## Zr<sub>5</sub>GeN<sub>8</sub> (I-4)
DFT-HSE06 results
calculated band gap: 2.02 eV

## Sc-Au-Al compound Sc<sub>3</sub>AuAl<sub>2</sub> (P4/mmm)
DFT-r2SCAN results
calculated band gap: 0.00 eV

## Y-Ru-Ni compound Y<sub>2</sub>RuNi (Fm-3m), (110) face, 7.1 Å film
DFT-r2SCAN results
calculated band gap: 0.00 eV

## TaRuRhGa (I-4m2), (100) surface, 8.2 Å film
DFT-HSE06 results
calculated band gap: 0.00 eV

## TiIrGe (titanium iridium germanide) (Pnma), (010) face, 5.9 Å film
DFT-HSE06 results
calculated band gap: 0.00 eV
experiment: bulk TiIrGe (Pnma): band gap = 0 eV (a metal, no gap)

## Ir-Pt compound Ir<sub>4</sub>Pt<sub>5</sub> (I4/mmm)
HSE12s results
calculated band gap: 0.00 eV

## Pd-In compound Pd<sub>2</sub>In<sub>3</sub> (P4/mbm), (100) face, 10.9 Å film
v2-sregTM results
calculated band gap: 0.00 eV

## TiVC (titanium vanadium carbide) (I-42d), (110) face, 9.7 Å film
WC results
calculated band gap: 0.00 eV